Simulation summary

Q: What does revPBE+D3(BJ) give for a neutral Ga vacancy (site 1 of 2) in Ga2AlAs3 in P3m1 (24-atom cell)?
A: The calculated maximum gap around the Fermi energy is 0.735 eV and the calculated energy separation between the highest filled and lowest empty states is 0.000 eV.

Task: estimate the PET-MAD-S 1.6 (machine-learned potential) result for TiNiSi$_{2}$ (100) in Pmn2$_{1}$, No. 31 (7.6 Å film).
Answer: surface energy σ 1.62 J m-2

Task: estimate the r²SCAN+D3(BJ)-ATM result for the (100) surface of KNa2AsO4 in I-42m (8.6 Å film) (remark: doubtful: it includes the strain energy of another functional's geometry).
Answer: surface energy σ 0.73 J m-2

Q: What does DFT-LDA give for wurtzite gallium nitride (10$\bar{1}$0) (11.0 Å film) (remark: doubtful: it includes the strain energy of another functional's geometry)?
A: The surface energy σ is 2.07 J m-2.

Q: What does DFT (PBEsol) give for ordered CdSe$_{0.75}$S$_{0.25}$ in Cm, No. 8?
A: The volume is 27.8 Å³ per atom.

Q: What does DFT (PBEsol) give for S substituting for As in InAs in I-4m2 (under -3% of biaxial strain in the (001) plane, 1 in 16)?
A: The calculated energy separation between the highest filled and lowest empty states is 0.000 eV.

Q: What does SevenNet-0 (machine-learned potential) give for PtAgCu3 in R3m?
A: The softest optical mode frequency at q = 0 (negative if unstable) is 44.03 cm-1.

Task: estimate the DFT (PBE) result for a C dopant on a N site in delta′-dititanium nitride (1 in 10).
Answer: lattice parameter a 4.156 Å, lattice constant c 8.887 Å, average distance from the dopant site to its 6 nearest neighbors 2.087 Å and lattice volume change on a per-atom basis 0.601 %

Q: What does r2SCAN meta-GGA give for scheelite-type hafnium germanate?
A: The volume is 10.3 Å³ per atom.
Experimentally, it has a volume of 10.34 Å³/atom (diffraction).

Task: estimate the r2SCAN meta-GGA result for the (311) surface of Cu in Fm-3m (4.3 Å film).
Answer: near-Fermi-level density of states (DOS, window half-width ≈ 0.2 eV) 0.333 states/eV per atom

Q: What does PBE+D3(BJ) give for a sheet of PdTaNbS$_{6}$ in Cm, No. 8 (1 layer)?
A: The electron work function is 5.51 eV.

Q: What does AM05 give for a neutral native N interstitial in GaAlInN$_{3}$ in P3m1, No. 156 (24-atom cell)?
A: The calculated maximum gap around the Fermi energy is 0.284 eV and the calculated energy separation between the highest filled and lowest empty states is 0.000 eV.

Q: What does PBE0@PBE give for scheelite-type silver perrhenate (001) (8.7 Å film)?
A: The ionisation energy is 8.92 eV.

Q: What does DFT (PBEsol) give for Cs$_{5}$RbCl$_{6}$ (10$\bar{1}$0) in P$\bar{3}$m1, No. 164 (4.2 Å film)?
A: The E$_{vac}$ − E$_{CBM}$ is 1.27 eV.

Q: What does PBE0@PBE give for CsCl-type cesium iodide (110) in Pm$\bar{3}$m, No. 221 (9.6 Å film)?
A: The E$_{vac}$ − E$_{CBM}$ is 0.93 eV.
Measurements on CsI (Pm-3m) find an electron affinity of 0.1 eV.

Task: estimate the PBEsol+D3 result for a sheet of Sn2GeSe6 in P-31m (2 layers).
Answer: harmonic average of the effective mass of holes over crystal directions 0.306 mₑ

Task: estimate the DFT (PBE) result for CeNi$_{2}$SiGe in I4mm, No. 107.
Answer: softest optical mode frequency at q = 0 (negative if unstable) 73.19 cm-1

Task: estimate the DFT-LDA result for HfZrO4 in P21/m.
Answer: calculated bandgap energy 4.12 eV

Task: estimate the r²SCAN+D3(BJ)-ATM result for neutral antisite As on the In sublattice (site 4 of 6) in ordered In$_{0.75}$Ga$_{0.25}$P$_{0.125}$As$_{0.875}$ in Pm, No. 6 (32-atom cell, from the pure elements) (remark: doubtful: it includes the strain energy of another functional's geometry).
Answer: defect formation enthalpy ΔH$_{f}$ 2.17 eV

Q: What does HSE06 hybrid DFT give for a neutral vacant Mg site (site 2 of 2) in ordered Mg$_{0.4}$Cd$_{0.2}$Zn$_{0.4}$O in Cm, No. 8 (30-atom cell)?
A: The calculated maximum gap around the Fermi energy is 1.825 eV, the calculated energy separation between the highest filled and lowest empty states is 0.141 eV, the net μ$_{spin}$ per cell is 2 μ_B and the max. atomic spin moment m$_{s}$ is 0.488 μ_B.

Q: What does DFT (PBE) give for Nb$_{2}$GeSe (100) in Imm2, No. 44 (3.4 Å film)?
A: The mean nearest-neighbor separation is 2.578 Å, the film thickness t from the outermost nuclear positions is 4.708 Å and the minimum atomic pair distance r$_{min}$ is 2.520 Å.

Q: What does DFT (PBE) give for a Cd dopant on an Al site (site 1 of 2) in ordered AlTa$_{0.5}$Nb$_{0.5}$O$_{4}$ in Cm, No. 8 (1 in 6)?
A: The net μ$_{spin}$ per cell is 1 μ_B and the max. atomic spin moment m$_{s}$ is 0.350 μ_B.

Task: estimate the GFN1-xTB (tight binding) result for Bi substituting for W in NbWS2Se2 in P3m1 (1 in 4) (remark: doubtful: it relaxed to a cell whose proportions differ from the given one's by over 8%).
Answer: near-Fermi-level density of states (DOS, window half-width ≈ 0.4 eV) 0.668 states/eV per atom

Q: What does MACE-MPA-0 (machine-learned potential) give for the (101) surface of CoSn$_{2}$ (cobalt distannide) in I4/mcm, No. 140 (6.2 Å film)?
A: The surface energy σ is 0.80 J m-2.

Q: What does PET-MAD-S 1.6 (machine-learned potential) give for TiWN in Cm, No. 8?
A: The polycrystalline shear modulus in the Voigt-Reuss-Hill approximation is 109.8 GPa, the polycrystalline Young's modulus (Hill) is 288.6 GPa and the Poisson's ratio from the Hill-averaged bulk and shear moduli is 0.314.

Task: estimate the PET-MAD-S 1.6 (machine-learned potential) result for KF (potassium fluoride) in Fm$\bar{3}$m, No. 225.
Answer: volume 18.8 Å³ per atom
Experimentally, it has a volume of 19.11 Å³/atom (diffraction).

Q: What does PBE0 give for C (carbon) in Fd$\bar{3}$m, No. 227?
A: The calculated bandgap energy is 6.11 eV.
Measurements on it find a band gap of 5.5 eV (diamond, bulk).

Task: estimate the r²SCAN+rVV10 result for the (001) surface of reidite (zirconium silicate) (10.5 Å film).
Answer: calculated bandgap energy 4.56 eV
In the lab, bulk ZrSiO4 (body-centred tetragonal, I41/amd) shows a band gap of 6.5 eV (approximate).

Task: estimate the r2SCAN meta-GGA result for a C dopant on a N site in Ga$_{2}$NAs in P3m1, No. 156 (25% C).
Answer: near-Fermi-level density of states (DOS, window half-width ≈ 0.4 eV) 0.117 states/eV per atom

Task: estimate the DFT (PBE) result for a neutral Nb-on-Pt antisite in A15 Nb3Pt in Pm-3n (32-atom cell, Nb-rich) (remark: doubtful: it includes the strain energy of another functional's geometry).
Answer: defect formation enthalpy ΔH$_{f}$ 0.08 eV

Task: estimate the MACE-MPA-0 (machine-learned potential) result for a Ge dopant on a Si site (site 2 of 2) in LaSi$_{2}$TaO$_{8}$ in I$\bar{4}$m2, No. 119 (1 in 6).
Answer: substitutional energy 3.23 eV

Q: What does optB88-vdW give for a neutral vacant Pt site in LiMg$_{2}$Pt in Fm$\bar{3}$m, No. 225 (32-atom cell)?
A: The near-Fermi-level density of states (DOS, window half-width ≈ 0.4 eV) is 0.340 states/eV per atom.